{"compound": "trigonal GaAl5N6", "space_group": "P31m", "system": "(10-10) slab, thickness t = 9.4 Å", "method": "GGA-PBEsol", "surface energy per unit area [J m-2]": 2.39}
{"compound": "cubic ordered Hf0.75Zr0.25N", "space_group": "Pm-3m", "system": "point defect Mo_{Zr}, 1 of 4 replaced", "method": "GGA-PBE", "substitution energy E_sub [eV]": 2.96}
{"compound": "orthorhombic AlMo3", "space_group": "Immm", "system": "(010) slab, thickness t = 8.8 Å", "method": "GGA-PBEsol", "workfunction [eV]": 4.83}
{"compound": "hexagonal WN", "space_group": "P6_3mc", "method": "RPBE", "remark": "doubtful: it includes the strain energy of another functional's geometry", "E_f [eV per atom]": 0.10, "expt.": "WN (δ, WC-type, P-6m2): formation enthalpy -24.5 kJ/mol (298 K)"}
{"compound": "monoclinic Ga2BaAs2", "space_group": "P2_1/c", "system": "(010) slab, thickness t = 5.1 Å", "method": "GGA-PBE", "surface energy per unit area [J m-2]": 0.58}
{"compound": "NiSi", "system": "film with its surfaces parallel to the (001) planes, roughly 8 angstroms thick", "method": "GGA-PBE", "near-Fermi-level density of states (DOS, window half-width ≈ 0.2 eV) [states/eV per atom]": 0.477}
{"compound": "Ti3WSi8", "space_group": "C2", "system": "neutral O interstitial, 36-atom cell", "method": "r²SCAN", "maximum atomic displacement in the host lattice [angstrom]": 0.330}
{"compound": "antifluorite Li2Se", "space_group": "Fm-3m", "method": "DFT-LDA", "cell volume per atom [Å³ per atom]": 16.7, "expt.": "volume 18.05 Å³/atom (diffraction)"}
{"compound": "Bi2Te3-type In2Te3", "space_group": "R-3m", "system": "sheet, 1 layer", "method": "PBE+D4", "E_f [eV per atom]": -0.18}
{"compound": "trigonal PtCrTe2", "space_group": "P-3m1", "system": "(11-20) slab, thickness t = 8.4 Å", "method": "GGA-PBEsol", "surface energy per unit area [J m-2]": 0.55}
{"compound": "monoclinic ordered Cd0.25Mg0.75O", "space_group": "Cm", "method": "GGA-PBE", "E_f [eV per atom]": -2.22}
{"compound": "trigonal MgAgY", "space_group": "P31m", "system": "neutral point defect V_{Mg} (9-fold site), supercell of 27 atoms", "method": "r²SCAN", "average displacement of first-nearest-neighbor atoms away from the defect site [angstrom]": -0.240, "maximum atomic displacement in the host lattice [angstrom]": 0.779}